compound & symmetry & system & theory & remark & result & measured \\
\hline
trigonal In2 Mg3 Pd4 & #164 & - & GGA-PBEsol & - & formation enthalpy -0.61 eV atom⁻¹ & - \\
SrPbHf2O6 & Imm2 & +1.5% biaxial strain in the (100) plane & HSE06 hybrid DFT & - & threshold energy for strong absorption (10 per micrometer) 5.141 eV; reflectance (589 nm) 12.82 %; refractive index at 589 nm 2.116; absorption index k at 589 nm 0.000; refractive index at 193 nm 2.926; absorption index k at 193 nm 0.998 & - \\
beta-manganese dioxide & #136 & +1.5% (001) biaxial strain, out-of-plane dimension fixed & GGA-PBEsol & - & magnetic moment 0.00 μB/atom & - \\
SO2Cl2 & Fdd2 & - & SevenNet-l3i5+D3(BJ) (machine-learned potential) & - & formation enthalpy -0.85 eV atom⁻¹ & - \\
cubic Mg6 O8 Ti1 & #225 & - & HSE06+BSE & - & binding energy of the lowest zero-momentum exciton 2.117 eV; E$_{X}$ (lowest bright state) 3.578 eV; threshold energy for strong absorption (10 per micrometer) 3.474 eV; reflectance (589 nm) 8.777 %; refractive index at 589 nm 1.842 & - \\
orthorhombic Cu12 Sb1 Sn3 & #42 & in the unit cell of Ag$_{12}$Sn$_{3}$Sb & SOGGA & - & density of electronic states g(E) within roughly 0.4 eV on either side of the Fermi level 0.315 states/eV per atom & - \\
monoclinic ordered Hf$_{0.5}$Zr$_{0.25}$Ti$_{0.25}$O$_{2}$ & #12 & - & GGA-PBEsol & - & formation enthalpy -3.46 eV atom⁻¹ & - \\
cubic double perovskite BYNO & - & +0.8% isotropic strain within the (001) plane & PET-OMAD-S (machine-learned potential) & without LO-TO splitting & maximum zone-center phonon frequency (no LO-TO splitting) 777 cm-1 & unstrained Ba2YNbO6 (Fm-3m): highest zone-centre phonon 806 cm⁻¹ (powder, Raman) \\
L10 RhMn & #123 & in the unit cell of PtMn & WC & - & calculated bandgap 0.00 eV & - \\
Cu3Au-type Pt$_{3}$Ge & - & - & GGA-PBEsol & - & calculated bandgap 0.00 eV & - \\
tetragonal CH$_{4}$N$_{2}$Se & #113 & - & HSE06+D3 & - & mean atomic volume 13.8 Å^3/atom & - \\
monoclinic Fe1 O6 Ru1 Sr2 & #12 & uniaxial [100] strain of +0.5% & GGA-PBEsol & - & density of electronic states g(E) within roughly 0.2 eV on either side of the Fermi level 0.479 states/eV per atom; spin polarization around the Fermi energy 28.16 %; largest atomic spin magnetic moment 2.843 Bohr magnetons & - \\
manganese aluminum boride MAB phase & - & uniaxial [001] strain of +1% & HSE06 hybrid DFT & - & calculated bandgap 0.00 eV & unstrained Mn2AlB2 (Cmmm): band gap 0 eV (metallic, no gap) \\
Cd2GeSe4 & I-42m & - & r2SCAN meta-GGA & - & crystallographic density D$_{x}$ 5.056 g/cc; avg. NN distance r$_{NN}$ 2.452 angstrom; a-axis lattice constant 6.170 angstrom; lattice parameter c 10.58 angstrom; ⟨d$_{NN}$⟩ (Se site, 3-fold coordination) 2.565 angstrom & - \\
monoclinic Au1 Ba2 O6 W1 & #12 & - & HSE06 hybrid DFT & - & density of electronic states g(E) within roughly 0.2 eV on either side of the Fermi level 0.195 states/eV per atom & - \\
C8H21NO4S & P-1 & - & vdW-DF & doubtful: it includes the strain energy of another functional's geometry & formation enthalpy -0.39 eV atom⁻¹ & - \\
Ag2ZnSnSe3Te & Cm & - & GGA-PBEsol & - & ⟨d$_{NN}$⟩ (Zn site, 4-fold coordination) 2.518 angstrom & - \\
monoclinic C$_{7}$H$_{11}$NO$_{4}$ & #4 & at a pressure of 2 GPa & HSE06+D3(BJ) & - & mean atomic volume 7.3 Å^3/atom & C7H11NO4 (P21) at ambient pressure: volume 8.09 Å³/atom (100 K, diffraction) \\
tetragonal NbF$_{4}$ (niobium tetrafluoride) & #139 & - & TASK & - & density of electronic states g(E) within roughly 0.2 eV on either side of the Fermi level 0.320 states/eV per atom & - \\
tetragonal Ru1 Sb2 U1 & #129 & - & GGA-PBEsol & - & crystallographic density D$_{x}$ 11.51 g/cc; avg. NN distance r$_{NN}$ 2.861 angstrom; a-axis lattice constant 4.316 angstrom; lattice parameter c 9.025 angstrom; ⟨d$_{NN}$⟩ (Ru site, 4-fold coordination) 2.712 angstrom & - \\
tetragonal ordered FeSn$_{0.8}$Si$_{0.2}$ & #123 & - & WC & - & calculated bandgap 0.00 eV & - \\
Cs3In3As2 & R-3m & - & GGA-PBEsol & - & formation enthalpy -0.14 eV atom⁻¹ & - \\
monoclinic Br2 I1 Sc1 & #12 & -2.4% isotropic strain within the (001) plane & DFT-LDA & - & calculated direct band gap 2.384 eV & - \\
orthorhombic Ru2 Ta1 Ti1 & #51 & - & AM05 & - & density of electronic states g(E) within roughly 0.2 eV on either side of the Fermi level 0.628 states/eV per atom & - \\
monoclinic Ge3 Nb2 Zr2 & #12 & - & HISS & - & mean atomic volume 18.2 Å^3/atom & - \\
monoclinic Co1 Pd1 Pt2 Si4 & #6 & - & GGA-PBEsol & - & ⟨d$_{NN}$⟩ (Co site, 10-fold coordination) 2.539 angstrom & - \\
CdMnSe2 & Cm & +0.8% biaxial strain in the (001) plane & mBJ & doubtful & hole eff. mass (directional harmonic avg.) 0.655 m₀ & - \\
monoclinic Mg6 S2 Se3 Te1 & #6 & - & PET-MAD-S 1.6 (machine-learned potential) & - & Hill shear modulus 18.01 GPa; E$_{VRH}$ 48.03 GPa; ν (Hill average) 0.334; polycrystalline P-wave velocity 4.874 km s⁻¹; speed of sound (shear waves, polycrystal) 2.435 km s⁻¹; Θ$_{D}$ (elastic) 273.9 K & - \\
monoclinic C$_{3}$H$_{9}$Br$_{2}$IS & #15 & at a pressure of 2 GPa & HSE06 hybrid DFT & - & mean atomic volume 13.7 Å^3/atom & C3H9Br2IS (C2/c) at ambient pressure: volume 15.46 Å³/atom (293 K, diffraction) \\
tetragonal In1 Si1 Ti2 & #123 & - & HSE12s & - & calculated bandgap 0.00 eV & - \\
orthorhombic F4 H2 Sr1 & #70 & - & PET-MAD-S 1.6 (machine-learned potential) & - & bulk modulus K 50 GPa & - \\
trigonal Mn2 Ru3 Zn1 & #164 & - & GGA-PBEsol & - & magnetic moment 0.76 μB/atom & - \\